Computed values

DFT (PBEsol) gives trigonal Sc₃Ru₂Pt (P-3m1) a D(E) averaged from about 0.4 eV below to about 0.4 eV above E_F of 0.414 states/eV per atom. hybrid DFT (HSE06) gives α-silver gallium oxide a calculated widest band gap in the vicinity of the Fermi level of 2.036 eV and a calculated electronic gap between occupied and empty levels of 2.036 eV. When AgGaO2 (R-3m) is measured, the band gap is 2.5 eV (3-layer polytype, powder, diffuse reflectance).